{"formula": "hcp Ru", "sg": "P63/mmc", "xc": "DFT-LDA", "V/N [Å^3/atom]": 13.1, "lab value": "volume 13.55 Å³/atom (diffraction)"}
{"formula": "CaYb", "sg": "Pmmn", "case": "under uniaxial strain of -2.25% in the [100] direction, other dimensions fixed", "xc": "PET-OMat-S (machine-learned potential)", "remark": "doubtful: it relaxed to a cell whose proportions differ from the given one's by over 8%", "strain-induced change in total energy [meV per atom]": 2.855, "uniaxial tensile stress (negative in compression) [GPa]": -1.214}
{"formula": "monoclinic indium monoselenide", "sg": "C2/m", "xc": "PBE0", "theoretical energy gap [eV]": 1.73, "lab value": "InSe (γ (InSe-I)): band gap 1.27 eV (298 K)"}
{"formula": "In2AlTe2S2", "sg": "P3m1", "case": "P = 4.5 GPa", "xc": "optB88-vdW", "D(EF) [states/eV per atom]": 0.460}
{"formula": "BaYMn2O5", "sg": "P4/mmm", "xc": "BLYP", "remark": "not the ground state", "D(E) averaged from about 0.2 eV below to about 0.2 eV above EF [states/eV per atom]": 0.299, "spin polarisation near the Fermi level [%]": 7.09, "largest local spin magnetic moment μ_spin [μ_B]": 3.525, "lab value": "BaYMn2O5 (P4/nmm): ordered moment 2.91 μB (for Mn, powder neutron diffraction)"}
{"formula": "Ge2VSbTe5", "sg": "P3m1", "case": "+0.5% strain applied along the [11-20] axis", "xc": "rev-vdW-DF2", "⟨ε⊥⟩ [%]": -0.148}
{"formula": "Mn2Co2N", "sg": "P4/mmm", "case": "-1% (110) biaxial strain", "xc": "r2SCAN meta-GGA", "D(E) averaged from about 0.2 eV below to about 0.2 eV above EF [states/eV per atom]": 0.649, "spin polarisation near the Fermi level [%]": -7.45, "largest local spin magnetic moment μ_spin [μ_B]": 3.092}
{"formula": "HfWO5", "sg": "Pmn2_1", "case": "P = 8 GPa", "xc": "DFT (PBE)", "remark": "doubtful", "directionally averaged hole effective mass (harmonic mean) [m_0]": 1.406}
{"formula": "YScInN3", "sg": "I4mm", "case": "-2% (100) biaxial strain", "xc": "DFT (PBEsol)", "remark": "doubtful", "electron effective mass m* [m_0]": 0.27}
{"formula": "Sc2GaAl2N5", "sg": "R-3m", "xc": "r2SCAN meta-GGA", "remark": "doubtful: it includes the strain energy of another functional's geometry", "formation enthalpy [eV atom⁻¹]": -1.45}
{"formula": "MgCdPb2O4", "sg": "P4mm", "xc": "rev-vdW-DF2", "electron effective mass m* [m_0]": 0.69}
{"formula": "Cu2InAlO4", "sg": "P-3m1", "xc": "SevenNet-l3i5+D3(BJ) (machine-learned potential)", "lowest Γ-point phonon frequency excluding acoustic modes (imaginary reported as negative) [cm^-1]": 51.49}